According to PET-OMat-S (machine-learned potential), ZnTe (zinc telluride) in F-43m, cubic has a volume of 29.5 Å³ per atom. Measurements on it find a volume of 28.22 Å³/atom (diffraction).